Compound	Space group	System	experimental value	Method	Result
L10 CoPt	P4/mmm	+4.5% biaxial strain in the (001) plane	unstrained CoPt (P4/mmm): volume 13.34 Å³/atom (diffraction)	MACE-MPA-0 (machine-learned potential)	volume 14 A^3/atom
K2HgSnSe4	I-42m, tetragonal	-	-	DFT (r2SCAN)	c13 9.33 GPa; c33 67.53 GPa; c44 9.59 GPa; ν (Hill average) 0.262; polycrystalline longitudinal sound velocity 2.798 km/s; isotropic aggregate V_S 1.590 km/s
ordered GeS0.375Se0.5Te0.125	P4/mmm, tetragonal	-	-	DFT (PBEsol)	volume 21 A^3/atom
Zr3Ti3GaBi2	P-62m, hexagonal	+1.6% biaxial strain in the (0001) plane	-	MACE-MPA-0 (machine-learned potential)	strain-induced change in total energy 6.420 meV atom⁻¹; average in-plane stress (σ_xx + σ_yy)/2 (tensile > 0) 3.003 GPa
ordered Ag2Zn0.5Cd0.5O4	F-43m, cubic	-	-	DFT (r2SCAN)	density ρ 6.700 g/cm³; mean nearest-neighbour (NN) spacing 2.100 angstrom; a-axis lattice constant 9.008 angstrom; Ag-site bond length averaged over the 6 nearest neighbours 2.171 angstrom
C4Br2F6Te	C2/c, monoclinic	-	-	r2SCAN+rVV10	volume 18 A^3/atom
Ta2W3Co4	P-3m1, trigonal	-	-	hybrid DFT (HSE06)	formation enthalpy -0.1 eV atom⁻¹
In4ZrTe4	P-1, triclinic	-1% uniaxial strain along [001]	-	N12	volume 30 A^3/atom
MnPdP	P-62m, hexagonal	spins up-up-down	-	AM05	magnetic moment per atom 0.3 μB/atom
ordered In0.5Ga0.375Al0.125As	P-4m2, tetragonal	-	-	PET-OMat-S (machine-learned potential)	bulk modulus B_0 53 GPa
RbSbTe2	R3m, rhombohedral	-	-	hybrid DFT (HSE06)	formation enthalpy -0.6 eV atom⁻¹
AgCd2AlSe4	I-42m	-	-	DFT-LDA	lowest optical-branch frequency at the BZ center (negative for an imaginary mode) 26.43 cm-1